First-principles data

When V₂ScNa₃O₈ in P3̄ is calculated with HSE06, the calculated band gap Eg is 4.96 eV.

When Hg₂GeO₄ in C2/c is calculated with r2SCAN+rVV10, the calculated band gap Eg is 1.60 eV.

When YLiTe₂ in R3̄m is calculated with HSE06, the calculated band gap Eg is 1.59 eV.

We ran r²SCAN on V₂LaRbO₇ in Amm2 and found that its calculated band gap Eg is 1.57 eV.

We ran r2SCAN+rVV10 on Au₂CuCsS₂ in C2/m and found that its calculated band gap Eg is 1.41 eV.

We ran HSE06 on Ruddlesden-Popper Ba2ZrO4 in I4/mmm and found that its calculated band gap Eg is 4.61 eV.

We ran HSE06 on TlBO₃ in P6₃22 and found that its calculated band gap Eg is 2.01 eV.

When Ga₂SrSe₄ in Cccm is calculated with HSE06+D3, the calculated band gap Eg is 2.75 eV.

When PdNiO₄ in Fdd2 is calculated with HSE06, the calculated band gap Eg is 0.86 eV.

Experimentally, HgCu2I4 (I-42m) has a band gap of 1.96 eV (film, optical measurement). We ran HSE06+D3 on β-HgCu₂I₄ and found that its calculated band gap Eg is 1.86 eV.

We ran HSE06 on TiO₅S in C2/c and found that its calculated band gap Eg is 4.27 eV.

When TiTc in Pm-3m is calculated with PBE, the calculated band gap Eg is 0.00 eV.

We ran HSE06 on AlO₂H in Pmn2₁ and found that its calculated band gap Eg is 7.87 eV.

When SnHfO₄ in Cmmm is calculated with DD-RSH-CAM with spin-orbit coupling, the calculated band gap Eg is 5.41 eV.

When Al₃Pd₂Gd in P6/mmm is calculated with r²SCAN, the calculated band gap Eg is 0.00 eV.

When Tl₃BS₃ in R3m is calculated with HSE06, the calculated band gap Eg is 1.42 eV.

We ran HSE06+D3 on Sn₂Sb₂O₃F₁₂ in R3̄c and found that its calculated band gap Eg is 4.13 eV.

When Al₃TlP₂S₂ in P3m1 is calculated with HSE06, the calculated band gap Eg is 1.17 eV.

When LiOH·H2O in C2/m is calculated with HSE06, the calculated band gap Eg is 6.60 eV.

Measurements on Mo2SeS3 (alloy, P63/mmc) find an optical gap of 1.79 eV (1 layer, photoluminescence). When Mo2SeS3 in P3m1 is calculated with HSE06, the calculated band gap Eg is 1.16 eV.

When Al₈Cu₄Lu in I4/mmm is calculated with r²SCAN, the calculated band gap Eg is 0.00 eV.

When ScLiO₂ in I4₁/amd is calculated with HSE06, the calculated band gap Eg is 5.75 eV.

We ran HSE06 on SnGeS4 in C2/m and found that its calculated band gap Eg is 1.92 eV.

When clinopyroxene ZnCaGe₂O₆ is calculated with r²SCAN, the calculated band gap Eg is 3.29 eV.